Task: estimate the r²SCAN result for Cd substituting for Al (site 2 of 2) in InGaAlSb3 (No. 6) (1 in every 4 substituted).
Answer: substitutional energy 0.7 eV

Task: estimate the GGA-PBEsol result for a (100)-oriented Tm2Pd2In surface (No. 127) (3.8 Å slab).
Answer: surface energy 1.2 J m-2

Q: What does DD-RSH-CAM give for Ga substituting for Ti in CsNaTiO3 (Cmcm) (1 in 8)?
A: The calculated HOMO-LUMO energy gap ΔE_HL is 4.544 eV, the net magnetic moment of the simulation cell (spin only) is 1 Bohr magnetons and the maximum site-projected spin moment is 0.861 Bohr magnetons.

Task: estimate the GGA-PBEsol result for Pd5Au2Te (No. 139).
Answer: near-Fermi-level density of states (DOS, window half-width ≈ 0.2 eV) 0.670 states/eV per atom, shear modulus (VRH average) 32.98 GPa, E_VRH 93.18 GPa, C11 213.3 GPa, C12 147.3 GPa and C13 170.8 GPa

Q: What does rMS-RPBEl give for a (110)-oriented Pt3Ag5 surface (No. 123) (9.9 Å slab)?
A: The vacuum work function is 4.6 eV.

Q: What does GGA-PBEsol give for a (10-11)-oriented MgFe6Ge6 surface (No. 191) (7.5 Å slab)?
A: The near-Fermi-level density of states (DOS, window half-width ≈ 0.2 eV) is 0.772 states/eV per atom, the spin polarization near the Fermi level is -26.34 % and the maximum site-projected spin moment is 1.869 Bohr magnetons.

Q: What does GGA-PBEsol give for the (10-11) surface of HgBi2 (P-3m1) (9.4 Å film)?
A: The surface energy is 0.3 J m-2.

Task: estimate the r²SCAN result for BaPd2P4 (I4/mmm).
Answer: cell length a 6.845 Å and unit-cell parameter c 5.962 Å
In the lab, it shows a = 6.831, c = 5.936 Å (single crystal, single-crystal X-ray diffraction).

Task: estimate the GGA-PBEsol result for a neutral Zn vacancy (site 1 of 2) in Hf5CuZn4 (P4/mmm) (40-atom cell).
Answer: near-Fermi-level density of states (DOS, window half-width ≈ 0.4 eV) 0.760 states/eV per atom

Task: estimate the r2SCAN+SOC result for Sr8Ag (No. 139).
Answer: near-Fermi-level density of states (DOS, window half-width ≈ 0.2 eV) 1.046 states/eV per atom

Q: What does r2SCAN+D3(BJ) give for CsHSe (No. 160)?
A: The calculated largest spacing between adjacent energy levels near the Fermi level is 3.154 eV and the calculated HOMO-LUMO energy gap ΔE_HL is 3.154 eV.

Task: estimate the HISS result for a (001)-oriented Ca3FeN3 surface (No. 63) (5.0 Å slab).
Answer: magnetization M 0.4 Bohr magnetons per atom

Q: What does GGA-PBEsol give for a (100)-oriented Ba2SnBi2 surface (No. 127) (16.8 Å slab)?
A: The vacuum work function is 3.1 eV.

Q: What does r²SCAN give for a neutral vacant Si site (5-fold site) in EuRhSi3 (No. 107) (25-atom host supercell, chemical potentials taken from the elemental phases) (remark: doubtful: it includes the strain energy of another functional's geometry)?
A: The formation energy is 1.8 eV.

Task: estimate the PET-MAD-S 1.6 (machine-learned potential) result for BaRuP (P4/nmm).
Answer: incompressibility 36 GPa

Q: What does r2SCAN+rVV10 give for V7Al (No. 65)?
A: The near-Fermi-level density of states (DOS, window half-width ≈ 0.4 eV) is 1.164 states/eV per atom.

Q: What does HSE give for Cd substituting for In (site 1 of 2) in In3Ga2AlAs6 (No. 5) (16.7% Cd-doped)?
A: The calculated largest spacing between adjacent energy levels near the Fermi level is 0.801 eV and the calculated HOMO-LUMO energy gap ΔE_HL is 0.000 eV.

Q: What does PET-OMat-S (machine-learned potential) give for a sheet of MnGeS4 (C2/m) (1 layer) (remark: doubtful: it includes the strain energy of another functional's geometry)?
A: The heat of formation is -0.4 eV atom⁻¹.

Task: estimate the r²SCAN result for Fe13Ir3 (P4/mmm).
Answer: magnetization M 2.4 Bohr magnetons per atom

Q: What does r²SCAN give for a neutral vacant Sn site (site 6 of 6) in Sn3Ge2 (No. 5) (simulation box of 30 atoms)?
A: The average displacement of first-nearest-neighbor atoms away from the defect site is -0.419 Å and the maximum host-atom displacement Δr_max is 0.643 Å.

Q: What does r2SCAN+D3(BJ) give for P substituting for Se (site 1 of 7) in Hf4SnS3Se7 (No. 156) (14.3% P-doped) (remark: doubtful)?
A: The net magnetic moment of the simulation cell (spin only) is 0.102 Bohr magnetons and the maximum site-projected spin moment is 0.042 Bohr magnetons.

Q: What does DFT-LDA give for a (11-20)-oriented Y2RhZn6 surface (No. 164) (8.4 Å slab)?
A: The calculated band-gap energy is 0.0 eV.

Q: What does HSE give for a (110)-oriented FePt5 surface (No. 123) (7.7 Å slab)?
A: The spin polarization near the Fermi level is -5.98 % and the maximum site-projected spin moment is 3.741 Bohr magnetons.

Q: What does GGA-PBEsol give for a (101)-oriented VCr4Al surface (No. 123) (8.2 Å slab)?
A: The vacuum work function is 4.1 eV.